Computed values

Crystal  Space group  System  Functional  E_form [eV atom⁻¹]  observed
CdSiAsP  #24  -  r2SCAN+rVV10  -0.23  -
YSrLiS3  #63  -  r2SCAN  -2.22  -
Pd2PrO4  #88  -  PBEsol  -1.60  -
Al4ZnAs4Se  #160  -  r2SCAN  -0.67  -
shandite Sn2Rh3S2  -  no spin  r2SCAN+rVV10  -0.57  -
ilmenite NbLiO3  -  -  HSE06+D3  -2.63  NbLiO3 (R3c): formation enthalpy -1338 kJ/mol
Mo5SiB2 T2 phase  -  -  r2SCAN  -0.42  -
beta-GaN  -  -  r2SCAN  -0.62  GaN (P63mc): formation enthalpy -160 kJ/mol (298 K, thermochemical tables)